First-principles data

| Compound | Symmetry | System | Functional | Calculated energy gap [eV] | expt. |
|---|---|---|---|---|---|
| Rb₂K₂SnBi₂ | #166 | - | HSE06 | 0.00 | - |
| La₈Sb₃As₂S₃ | #12 | +0.5% [001] uniaxial strain | HSEsol+SOC | 0.00 | - |
| Zr4AlCN4 | Imm2 | on the lattice of Zr4CrCN4 | PBEsol | 0.00 | - |
| KCO2H | Cmcm | +2% biaxial strain in the (100) plane | AM05 | 4.35 | - |
| ordered GaTe₀.₂₅S₀.₇₅ | #6 | applied [100]–[010] shear of +3.38% | LDA | 0.94 | - |
| ordered CsAl₀.₅Ga₀.₅C₂O₆ | #2 | - | HSE06 | 6.17 | - |
| MgPbSe₂ | #12 | - | B1WC | 1.33 | - |
| Mo3Al | Fm-3m | - | HSE03 | 0.00 | Mo3Al (Pm-3n): band gap 0 eV (a metal, no gap) |
| Ag2CuPS4 | Aem2 | - | DD-RSH-CAM | 2.65 | - |
| La2Au2Cu | C2/m | - | HSE06 | 0.00 | - |
| TaMnCoRh | I-4m2 | - | PBEsol+DMFT | 0.00 | - |
| ordered Ba₁.₅Ca₀.₅Ag₂SeTeF₂ | #107 | biaxial ε∥ = +1.6%, (001) plane | HSE06 | 1.92 | - |
| Rb2ZrI3Br3 | R-3m | at 1 GPa | PBEsol | 1.64 | - |
| SrSn₃Ti₄O₁₂ | #38 | -0.5% [010] uniaxial strain | HSE06 | 2.38 | - |
| WGaCl₆ | #216 | - | HSE06 | 0.00 | - |
| LiGeBiSe₃ | #156 | - | SCAN0 | 1.91 | - |
| Y₂SeO₆ | #121 | biaxial ε∥ = -3%, (110) plane | rMGGAC | 4.57 | - |
| RuPd₃ | #221 | - | LAK | 0.00 | - |
| In₂ZnTe₂ | #11 | - | PBEsol | 0.00 | - |
| InY₂Al₄N₇ | #160 | - | HSE06 | 2.49 | - |
| Y2CoPdC | P4/mmm | +2% biaxial strain in the (001) plane | HSE12s | 0.00 | - |
| CeRu₂As₂ | #139 | with the lattice vectors of CeRu₂P₂ | PBEsol | 0.00 | - |
| Kr | #225 | pressurized to 2 GPa | HISS | 9.49 | Kr (solid, Fm-3m) at ambient pressure: band gap 11.7 eV (20 K, optical absorption) |
| Li2WF6 | P312 | - | SCAN | 0.00 | - |